According to r²SCAN+rVV10, CuC3Te in P-3m1 has a volume of 16.3 Å³/atom.

As measured, FeCr2O4 (Fddd) has a band gap of 2.5 eV (single crystal, 10 K, optical conductivity onset from reflectivity). At the DFT (r2SCAN) level, tetragonal spinel FeCr2O4 shows a calculated band gap of 0.63 eV.

According to DFT (r2SCAN), antiperovskite Sr3SbN (temperature: 300, carriers: holes, doping: 19) has a mobility of holes at 300 K by AMSET along the second-best axis of 51 cm²/(V s), a share of polar phonons in the pure crystal's scattering of holes at 300 K of 99 %, a rate at which polar phonons scatter holes in the pure crystal at 300 K of 86.0 per ps, a mobility with 10¹⁹ holes per cm³ at 300 K by AMSET of 94 cm²/(V s), a conductivity with 10¹⁹ holes per cm³ at 300 K by AMSET of 150 S/cm and a peak figure of merit with holes at 300 K for an assumed lattice of 0.17.

According to r²SCAN+U, Cd3Mn2O5 in R-3m has a formation energy of -1.57 eV/atom.

At the DFT-PBE level, Li2SiF6 in P42/mnm shows a net magnetic moment of 0.00 μB/atom.

According to DFT (r2SCAN), RuMo2Se4 in P1 has a formation energy of -0.63 eV/atom.

At the DFT (r2SCAN) level, Ti3Pd3GeP2 in P-62m shows a formation energy of -0.89 eV/atom.

At the r²SCANh level, Th2AsON in P3m1 shows a formation energy of -2.59 eV/atom.